Computed values

1. Ba$_3$SrTaNbO$_9$ [P3m1]: HSE06@PBE calculated VBM–CBM gap 5.04 eV
2. Al$_4$In$_2$As$_5$P [Cm]: PBE calculated VBM–CBM gap 1.10 eV
3. Na$_2$TaNbO$_6$ [R$\bar{3}$], (11$\bar{2}$0) facet, d$_{slab}$ = 5.5 Å: PBEsol calculated VBM–CBM gap 3.47 eV
4. NbCd3 [Pm-3m], (111) surface, 9.8 Å film: BLYP calculated VBM–CBM gap 0.00 eV
5. HfZrTaSe6 [Cm], sheet, 2 layers: optB88-vdW calculated VBM–CBM gap 0.00 eV
6. Cd$_4$Mg$_3$ZnTe$_8$ [I$\bar{4}$m2]: r2SCAN calculated VBM–CBM gap 1.82 eV
7. NaYS2 [R-3m], (11-20) surface, 5.9 Å film: PBE calculated VBM–CBM gap 1.67 eV; vs measured: NaYS2 (R-3m): optical gap = 4.01 eV (at room temperature, from photoluminescence excitation spectra, on an Eu-doped single crystal)
8. HfSnO$_4$ [Cmmm], (100) facet, d$_{slab}$ = 6.8 Å: PBE calculated VBM–CBM gap 1.68 eV
9. LaCo$_2$Ge$_2$ [I4/mmm], (100) facet, d$_{slab}$ = 8.0 Å: r2SCAN calculated VBM–CBM gap 0.00 eV
10. Mg$_2$ZnO$_3$, (001) film, ≈9-Å-thick layer, film plane {110} in the underlying cubic frame, outermost Mg exchanged for Ca: PBE+rVV10L calculated VBM–CBM gap 1.25 eV
11. Cu$_2$InGaO$_4$ [P$\bar{3}$m1], (11$\bar{2}$0) facet, d$_{slab}$ = 4.8 Å: PBE calculated VBM–CBM gap 0.29 eV
12. Nb$_2$As$_3$P [Cm], (010) facet, d$_{slab}$ = 5.0 Å: optB86b-vdW calculated VBM–CBM gap 0.00 eV
13. Al$_5$GaN$_4$AsP [P3]: LDA calculated VBM–CBM gap 0.63 eV
14. Sb$_2$SeTe$_2$ [R3m], sheet, 3 monolayers: HSEsol calculated VBM–CBM gap 0.23 eV; vs measured: bulk Sb2SeTe2 (R-3m): band gap = 0.34 eV (296 K, optical transmission)
15. YTaO$_4$ [P2$_1$], (100) facet, d$_{slab}$ = 15.3 Å: HSE06@PBE calculated VBM–CBM gap 4.76 eV; vs measured: YTaO4 (phase not stated): optical gap = 5.1 eV (undoped, absorption and luminescence spectra)
16. Ni$_3$In$_2$Sb$_2$ [C2/m], (001) facet, d$_{slab}$ = 10.3 Å: r2SCAN calculated VBM–CBM gap 0.00 eV
17. wurtzite AlP, (10$\bar{1}$0) facet, d$_{slab}$ = 13.3 Å: PBE+D3 calculated VBM–CBM gap 1.74 eV; vs measured: bulk AlP (zincblende, F-43m): band gap = 2.45 eV (298 K, indirect)
18. Cu$_4$TiS$_4$ [I$\bar{4}$2m], (001) facet, d$_{slab}$ = 16.0 Å: PBE calculated VBM–CBM gap 0.97 eV
19. SnGeSb2SeTe4 [Cm]: HSE03 calculated VBM–CBM gap 0.00 eV
20. Ge2N2O [Cmc21]: LDA calculated VBM–CBM gap 2.51 eV
21. W$_2$MoTeS$_3$Se$_2$, sheet: revTPSS calculated VBM–CBM gap 1.63 eV
22. B4PN3, sheet: HSE06 calculated VBM–CBM gap 3.77 eV
23. W$_2$Ta$_2$S$_3$TeSe$_4$ [P3m1]: rVV10 calculated VBM–CBM gap 0.00 eV
24. quartz (SiO$_2$) [P3$_1$21], (0001) facet, d$_{slab}$ = 9.2 Å: PW91 calculated VBM–CBM gap 3.78 eV; vs measured: bulk SiO2 (quartz, P3121): band gap = 9.0 eV (approximate)